First-principles data

r²SCAN predicts that MgZr2C in P63/mmc has a mean atomic volume of 19 Å^3/atom. r²SCAN gives SnAl₅Ba₅ in P6̄m2 a mean atomic volume of 33 Å^3/atom. r2SCAN+U gives Cu(BF4)F in P4/n a mean atomic volume of 11 Å^3/atom. r2SCAN+rVV10 predicts that Sn₈Sb₄Te₃ in C2/m has a mean atomic volume of 31 Å^3/atom. r²SCAN gives RhGa in P213 a mean atomic volume of 14 Å^3/atom. In the lab, RhGa (Pm-3m) shows a volume of 13.55 Å³/atom (diffraction). r²SCAN gives Zn₃CoZr₂ in R3̄m a mean atomic volume of 16 Å^3/atom. r2SCAN+U gives Mg3Fe2O5 in P-1 a mean atomic volume of 10 Å^3/atom. r²SCAN gives Pd₅Te₂ in C2/m a mean atomic volume of 18 Å^3/atom. r2SCAN+rVV10 gives Mg₄CsSbAs₂ in P4/mmm a mean atomic volume of 28 Å^3/atom. r2SCAN+rVV10 predicts that InFr₃Sb₂ in Ibam has a mean atomic volume of 48 Å^3/atom. r²SCAN predicts that AgY₅ in P4/mmm has a mean atomic volume of 30 Å^3/atom. r²SCAN predicts that Pt₅TiAs in P4/mmm has a mean atomic volume of 16 Å^3/atom. r²SCAN gives CuLi₂O₂F in C2/m a mean atomic volume of 9 Å^3/atom. r²SCAN gives Rb2CaIrO6 in Fm-3m a mean atomic volume of 15 Å^3/atom. r2SCAN+rVV10 gives C₆H₁₀N₈S₂ in C2/c a mean atomic volume of 10 Å^3/atom. r²SCAN gives Hg₂Ag₂CsF₇ in I4/mmm a mean atomic volume of 18 Å^3/atom.